ikunolite (Bi4S3) (R-3m): theory against experiment

Volume
- calculated, r²SCAN+rVV10: 28.49 Å³/atom
- calculated, optB86b-vdW: 28.23 Å³/atom
- calculated, r²SCAN+D4: 28.87 Å³/atom
- calculated, DFT (LDA): 27.02 Å³/atom
- calculated, DFT (r2SCAN): 30.19 Å³/atom
- calculated, rev-vdW-DF2: 28.4 Å³/atom
- calculated, DFT-PBEsol: 27.36 Å³/atom
- calculated, PET-OMAD-S (machine-learned potential): 27.35 Å³/atom
- measured: 27.83 Å³/atom (diffraction)

Lattice constant a
- calculated, r²SCAN+D3(BJ): 4.157 Å
- calculated, r²SCAN+rVV10: 4.164 Å
- calculated, DFT-PBEsol: 4.155 Å
- measured: 4.15 Å (ikunolite)

Lattice constant c
- calculated, r²SCAN+rVV10: 39.93 Å
- calculated, DFT-PBEsol: 38.42 Å
- calculated, r²SCAN+D3(BJ): 40.01 Å
- measured: 39.19 Å (ikunolite, natural mineral, about 8% of S replaced by Se)

Density
- calculated, r²SCAN+rVV10: 7.76 g/cm³
- calculated, DFT (r2SCAN): 7.32 g/cm³
- calculated, r²SCAN+D4: 7.66 g/cm³
- calculated, optB86b-vdW: 7.83 g/cm³
- calculated, rev-vdW-DF2: 7.79 g/cm³
- calculated, DFT-PBEsol: 8.081 g/cm³
- measured: 7.97 g/cm³ (ikunolite)